- cubic perovskite CsSnCl3: rev-vdW-DF2 calculated least direct gap 0.82 eV [experimental value: band gap = 2.83 eV (cubic perovskite, powder, 300 K, UV-visible diffuse reflectance)]
- stephanite (Ag5SbS4): r²SCAN-L formation energy -0.18 eV/atom
- CdSiP2 chalcopyrite: RPBE (remark: the highest of several in any direction) LO phonon at Γ 473 cm⁻¹
- La5Si3 (I4/mcm): r2SCAN magnetic moment 0.12 μB/atom
- LiMgVO4 (Cmcm): r²SCAN+rVV10 volume 10.6 Å³/atom [experimental value: volume = 10.80 Å³/atom (293 K, diffraction)]
- antifluorite Li2O: AM05 lattice constant a 4.603 Å [experimental value: a = 4.612 Å (diffraction)]
- zircon-type HoPO4: vdW-DF-cx elastic constant C33 375 GPa, elastic constant C44 77.7 GPa, elastic constant C66 17.7 GPa
- Fe3Al2Si3O12 (Ia-3d): RPBE volume 10.2 Å³/atom [experimental value: volume = 9.57 Å³/atom (293 K, diffraction)]
- delafossite AgInO2 (R-3m): r²SCANh calculated least direct gap 2.35 eV [experimental value: smallest direct gap = 3.0 eV (3-layer polytype, powder, diffuse reflectance)]
- chalcopyrite CdSiAs2 (I-42d): PBE0 static dielectric constant 12.5
- La3CuGeSe7 (P6_3): LAK volume 27.2 Å³/atom [experimental value: volume = 25.46 Å³/atom (diffraction)]
- monoclinic Fe4Al13: vdW-DF-cx volume 14.2 Å³/atom
- Zn2In2S5 (R3m): BLYP calculated band gap 0.00 eV [experimental value: band gap = 2.65 eV (IIIa, 77 K, direct, E perpendicular to c, reflection)]
- bixbyite In2O3 (Ia-3): revPBE+D3 formation energy -1.56 eV/atom [experimental value: formation enthalpy = -925.8 kJ/mol (298 K, Kubaschewski thermochemical tables)]
- C14 Laves phase NbFe2 (P63/mmc): optB88-vdW magnetic moment 0.14 μB/atom
- MnNi (P4/mmm): MACE-MPA-0 (a learned potential that was trained on PBE), at its own relaxed structure and not DFT's (remark: in space group Pm-3m) formation energy -0.03 eV/atom
- MnP-type NiSi (Pnma): RPBE bulk modulus 157 GPa [experimental value: bulk modulus = 165 GPa (powder, 300 K, synchrotron X-ray diffraction in a diamond anvil cell)]
- Ba2V2Te2O11 (P2_1/m): PBE formation energy -2.19 eV/atom
- B1 RbI: r2SCAN formation energy -1.73 eV/atom [experimental value: formation enthalpy = -328 kJ/mol (298 K)]
- LiF (Fm-3m): revPBE bulk modulus 58 GPa [experimental value: bulk modulus = 66.51 GPa (298 K, isothermal)]
- K3SmGa3B12S12I (P6_322): MS2 lattice constant a 12.925 Å, lattice constant c 9.306 Å [experimental value: a = 12.921, c = 9.318 Å (293 K, diffraction)]
- carobbiite (KF): vdW-DF2 bulk modulus 34 GPa [experimental value: bulk modulus = 30.5 GPa (NaCl structure, 298 K, adiabatic)]
- MnB4 (P2_1/c): r²SCAN0 volume 7.1 Å³/atom [experimental value: MnB4 (C2/m): volume = 7.33 Å³/atom (diffraction)]
- Nb (Im-3m): PBE0 lattice constant a 3.301 Å [experimental value: a = 3.3 Å (293 K, X-ray diffraction)]